Computed values

Calculations on Cs₂F₆Hf (P-3m1) with r2SCAN+rVV10 yield an atomic volume of 19 Å^3/atom. Experimentally, Cs2F6Hf (P-3m1) has a volume of 19.65 Å³/atom (diffraction). Calculations on vacancy-ordered double perovskite Br₆Cs₂Te with PBEsol yield an atomic volume of 36 Å^3/atom. In experiments on Br6Cs2Te (Fm-3m), the volume is 35.71 Å³/atom (diffraction). With r2SCAN+D4, we obtain for NaV2O5 (Pmmn) an atomic volume of 12 Å^3/atom. When it is measured, the volume is 12.12 Å³/atom (diffraction). With vdW-DF3-opt2, we obtain for filled skutterudite CeP₁₂Ru₄ an atomic volume of 15 Å^3/atom. With BEEF-vdW, we obtain for Al₂O₁₂W₃ (Pbcn) an atomic volume of 16 Å^3/atom. With revPBE+D3, we obtain for Eu (Im-3m) an atomic volume of 39 Å^3/atom. Calculations on Ni₂OTi₄ (Fd-3m) with vdW-DF-cx yield an atomic volume of 13 Å^3/atom. Measurements on it find a volume of 12.98 Å³/atom (diffraction). Calculations on CO₃Rb₂ (P2₁/c) with optB88-vdW yield an atomic volume of 18 Å^3/atom. When it is measured, the volume is 17.97 Å³/atom (diffraction). With LAK, we obtain for B2 AlCo an atomic volume of 12 Å^3/atom. Calculations on filled skutterudite CeOs₄P₁₂ with vdW-DF-cx yield an atomic volume of 15 Å^3/atom. Calculations on Ge₃NaP₃ (Pmc2₁) with revPBE+D3 yield an atomic volume of 21 Å^3/atom. Experiment gives Ge3NaP3 (Pmc21) a volume of 22.51 Å³/atom (93 K, diffraction). Calculations on chalcopyrite AgInSe₂ with vdW-DF2 yield an atomic volume of 32 Å^3/atom. As measured, it has a volume of 27.27 Å³/atom (diffraction).